DFT results

Calculations on Ag2TcF6 (P-3m1) with PET-MAD-S 1.6 (machine-learned potential) yield an atomic volume of 12.7 Å³ per atom.

With r²SCAN+D3(BJ), we obtain for C12H12S4 (P2_1/c) (2 GPa) an atomic volume of 9.1 Å³ per atom. Experiment gives C12H12S4 (P21/c) at ambient pressure a volume of 10.66 Å³/atom (296 K, diffraction).

Calculations on LaSH (P-6m2) with r²SCAN yield an atomic volume of 18.3 Å³ per atom.

With HSE, we obtain for Co2BeSi (P4/mmm) an atomic volume of 9.2 Å³ per atom.

With BEEF-vdW, we obtain for Sn2TeSe6 (P-31m) an atomic volume of 30.3 Å³ per atom.

With PET-OMat-S (machine-learned potential), we obtain for Fe3Se2 (Cmcm) an atomic volume of 14.6 Å³ per atom.

With r²SCAN, we obtain for SnAg2PbS4 (I222) an atomic volume of 24.0 Å³ per atom.

With r²SCAN, we obtain for Co4N (Pm-3m) (+2.25% biaxial strain in the (001) plane) an atomic volume of 10.5 Å³ per atom.

With PET-OMAD-S (machine-learned potential), we obtain for CsRbPtH4 (I-4m2) (+1% uniaxial strain along [100]) an atomic volume of 21.7 Å³ per atom.

Calculations on Cu2HgSiSSe3 (Cm) with GGA-PBEsol yield an atomic volume of 21.3 Å³ per atom.

With GGA-PBEsol, we obtain for RuMnP (P-62m) (remark: not the ground state) an atomic volume of 12.8 Å³ per atom.

With r²SCAN, we obtain for NiCo5MoTa (P4/mmm) an atomic volume of 11.6 Å³ per atom.

Calculations on CFN (P4/nmm) with PET-MAD-S 1.6+D3(BJ) (machine-learned potential) yield an atomic volume of 17.4 Å³ per atom.

With r²SCAN, we obtain for Ag4Au3Mg2 (C2/m) (5 GPa) an atomic volume of 16.6 Å³ per atom.

With EAM (force field), we obtain for Ta5Ni (P4/mmm) an atomic volume of 16.7 Å³ per atom.

Calculations on IrB (P-6m2) with r²SCAN yield an atomic volume of 10.8 Å³ per atom.

Calculations on Al3Te2Se2 (C2/m) with PET-MAD-S 1.6 (machine-learned potential) yield an atomic volume of 23.6 Å³ per atom.

With N12, we obtain for ordered In0.25Ga0.75As0.5P0.5 (Pmm2) an atomic volume of 22.4 Å³ per atom.

With HSEsol, we obtain for MoNb2TaC4 (Cm) an atomic volume of 10.7 Å³ per atom.

With SevenNet-l3i5 (machine-learned potential), we obtain for Al2NiY (Cmcm) an atomic volume of 17.9 Å³ per atom.

With optB88-vdW, we obtain for WGe2 (I4/mmm) ((110) biaxial strain, ε = -2.4%) an atomic volume of 15.3 Å³ per atom.

Calculations on CO2 (C2/c) (6 GPa) with HSE06+D3(BJ) yield an atomic volume of 11.5 Å³ per atom. Experimentally, CO2 (Pa-3) at ambient pressure has a volume of 14.82 Å³/atom (150 K, diffraction).

Calculations on Sn4GeS4Se6 (P3m1) (+2.4% uniaxial strain along [0001]) with r²SCAN+D3(BJ) yield an atomic volume of 24.7 Å³ per atom.

Calculations on BiAgCs2Cl6 (P4/mmm) (P4/mmm configuration, 33% heteroatomic pairs) with GGA-PBEsol yield an atomic volume of 31.3 Å³ per atom. Experiment gives BiAgCs2Cl6 (Fm-3m) a volume of 31.43 Å³/atom (293 K, diffraction).

With r²SCAN, we obtain for MgCuCl3 (R-3) (remark: doubtful: it relaxed to a cell whose proportions differ from the given one's by over 8%) an atomic volume of 21.1 Å³ per atom.

With r²SCAN+D3(BJ), we obtain for Al4S2Se3Te (Pm) an atomic volume of 22.4 Å³ per atom.

With LDA, we obtain for SbTe3 (Cmcm) an atomic volume of 29.7 Å³ per atom.

Calculations on HfPtSe4 (P-1) with r²SCAN+D3(BJ) yield an atomic volume of 23.9 Å³ per atom.

Calculations on ordered PbS0.2Te0.8 (R-3m) ((11-20) biaxial strain, ε = +0.75%) with PET-OMat-S (machine-learned potential) yield an atomic volume of 33.9 Å³ per atom.

Calculations on K2CP2 (C2/m) with optB88-vdW yield an atomic volume of 28.3 Å³ per atom.

With SevenNet-0 (machine-learned potential), we obtain for IrTi3 (Fm-3m) (remark: not the ground state) an atomic volume of 15.8 Å³ per atom. Measurements on IrTi3 (Pm-3n) find a volume of 15.71 Å³/atom (diffraction).

Calculations on ordered PbSe0.5S0.5 (P4/mmm) with OFR2 yield an atomic volume of 27.2 Å³ per atom.